Fe2RhCo in Cmcm, +1.5% biaxial strain in the (001) plane / DFT (PBE) / DOS near EF (about ±0.2 eV) 0.920 states/eV per atom / DOS spin polarization near EF -71.97 % / maximum site-projected spin moment 2.972 μ_B / direction-averaged in-plane stress σip (positive for tension) 4.713 GPa
GeF₂ in P2₁2₁2₁ / rev-vdW-DF2 / theoretical energy gap 4.08 eV
beta-KBiS₂ / DFT-LDA / lowest zone-center optical phonon frequency (negative if imaginary) 77.22 cm^-1
YAl2 in Fd-3m / PW91 / volume 20.3 Å³ per atom
strontium lanthanum gallium oxide (SrLaGaO₄) in I4mm, -1% [110] uniaxial strain / DFT (PBEsol) / total (electronic + ionic) dielectric constant 30.9 [observed: unstrained SrLaGaO4 (I4/mmm): static permittivity 22 (300 K, at 10 GHz)]
InAl2AsBi2 in Cm / PET-MAD-S 1.6 (machine-learned potential) / lowest zone-center optical phonon frequency (negative if imaginary) 41.55 cm^-1
ordered VS₁.₅Se₀.₅ in P3m1 / PBE+D3(BJ) / ρ 4.536 g/cm3 / average distance from each atom to its closest neighbor 2.355 angstrom / lattice parameter a 3.170 angstrom / lattice constant c 23.31 angstrom / mean V-site bond distance (CN = 6) 2.367 angstrom
theta-TaN / DFT (PBEsol) / volume 10.6 Å³ per atom [observed: volume 10.78 Å³/atom (diffraction)]
ordered In₀.₄Ga₀.₄Al₀.₂As in R3m / RPBE (remark: doubtful: it includes the strain energy of another functional's geometry) / formation enthalpy -0.30 eV/atom
NbRh2CuAl8 in Cmmm / PW91 (remark: doubtful: it includes the strain energy of another functional's geometry) / formation enthalpy -0.34 eV/atom
intermetallic IrCu₂ in I4/mmm, biaxially strained by -1% in the (110) plane / DFT (PBEsol) / volume 12.2 Å³ per atom
bismuth arsenide (Bi₄As) in I4/mmm / LAK / DOS near EF (about ±0.2 eV) 0.610 states/eV per atom
SnBi₂Sb₂Te₇ in P3̄m1, at 1 GPa / PBE+D3(BJ) / lattice parameter a 4.323 angstrom / lattice constant c 23.39 angstrom / ρ 7.341 g/cm3 / average distance from each atom to its closest neighbor 3.060 angstrom / shortest Te nearest-neighbour distance 3.010 angstrom / largest Te–ligand distance in the first coordination shell 3.229 angstrom
MgCdZn2Se4 in Pm, -0.8% biaxial strain in the (001) plane / DFT (PBE) / volume 25.7 Å³ per atom
La₂MoN₂O₂ in P6̄m2, at 6 GPa / WC (remark: doubtful) / DOS spin polarization near EF -17.91 %
h-ScN in P6₃/mmc, initialized in the wurtzite phase / PET-OMat-S+D3(BJ) (machine-learned potential) / modulus of rigidity (Hill average) 74.82 GPa / Hill Young's modulus EH 194.9 GPa / single-crystal elastic constant C11 229.2 GPa / single-crystal elastic constant C12 164.1 GPa / single-crystal elastic constant C13 83.96 GPa / single-crystal elastic constant C33 363.7 GPa